CaZnPI [R3m]
functional: PET-MAD-S 1.6+D3(BJ) (machine-learned potential)
remark: doubtful: it relaxed to a cell whose proportions differ from the given one's by over 8%
volume per atom: 25.6 Å³/atom

V3Fe3Co2 [P-4m2], +0.5% biaxial strain in the (001) plane
functional: MACE-MPA-0 (machine-learned potential)
volume per atom: 12.0 Å³/atom

TaAlB4 [Pmmm]
functional: MACE-MPA-0 (machine-learned potential)
volume per atom: 8.9 Å³/atom

Nb₃TaCo₁₂ [P4/mmm]
functional: DFT (PBE)
volume per atom: 12.0 Å³/atom

Si5Ge3Sn2 [R3m]
functional: GFN1-xTB (tight binding)
volume per atom: 24.6 Å³/atom

LaScAl₂O₆ [I4̄2m]
functional: DFT (PBE)
volume per atom: 10.5 Å³/atom

FePt2Ni [P4/mmm]
functional: MACE-MPA-0 (machine-learned potential)
volume per atom: 13.8 Å³/atom

HfZrTiO₆ [P3m1]
functional: SevenNet-0 (machine-learned potential)
volume per atom: 10.6 Å³/atom

Ga₄PAs₃ [Pc]
functional: GFN1-xTB (tight binding)
volume per atom: 23.6 Å³/atom

Zn₂GaAl₃O₈ [R3̄m]
functional: DFT (PBEsol)
volume per atom: 9.7 Å³/atom

Li2CaSi [P4/mmm], P4/mmm order with 67% unlike pairs
functional: MACE-MPA-0 (machine-learned potential)
volume per atom: 21.0 Å³/atom

InS [C2/m], (001)-plane biaxial strain: +1%
functional: PET-MAD-S 1.6+D3(BJ) (machine-learned potential)
volume per atom: 22.9 Å³/atom
measured: unstrained InS (Pnnm): volume = 23.29 Å³/atom (diffraction)